AgCd [Pm3̄m], ε_[111] = -2.4%, uniaxial by r2SCAN -> lattice constant a 3.333 Å, mass per unit volume 9.889 g/cm3, avg. NN distance rNN 2.826 Å, shortest Ag–neighbor distance in the first coordination shell 2.826 Å, longest center-to-vertex distance in the Ag coordination polyhedron 2.906 Å, average transverse strain 0.674 % [experimental value: unstrained AgCd (cP2, Pm-3m): a = 3.332 Å (293 K)]
NbFeAs [F-43m] by PBEsol -> mass per unit volume 8.310 g/cm3, avg. NN distance rNN 2.439 Å, lattice constant a 5.633 Å, As-site bond length averaged over the 4 nearest neighbours 2.439 Å
ordered Hg₀.₅Mg₀.₅Se₀.₅Te₀.₅ [Pmm2] by PW91 -> computed Eg (direct) 0.453 eV
body-centered cubic rubidium by r2SCAN -> volume per atom 94.6 Å³/atom [experimental value: volume = 88.23 Å³/atom (77 K, diffraction)]
elpasolite cesium silver bismuth bromide by PBEsol (remark: without LO-TO splitting) -> ω_max(Γ) 175 cm⁻¹ [experimental value: highest zone-centre phonon = 175 cm⁻¹ (single crystal, Raman spectroscopy at 532 nm)]
NaSbTe₂ [R3̄m] by PET-OMAD-S (machine-learned potential) -> formation energy from the elements -0.43 eV atom⁻¹
Y₃AgIr₂ [P3̄m1] by PET-OMAD-S (machine-learned potential) -> volume per atom 20.3 Å³/atom
B1 niobium carbide by r2SCAN -> single-crystal elastic constant C44 177.9 GPa, directionally averaged bare plasma frequency 7.676 eV, (ρλ)_avg over directions 7.133 10⁻¹⁶ Ω m², Poisson's ratio (Hill) 0.224, isotropic aggregate VP 8.766 km s⁻¹, speed of sound (shear waves, polycrystal) 5.229 km s⁻¹ [experimental value: C44 = 150 GPa (rock salt, single crystal), Poisson's ratio = 0.21 (fcc)]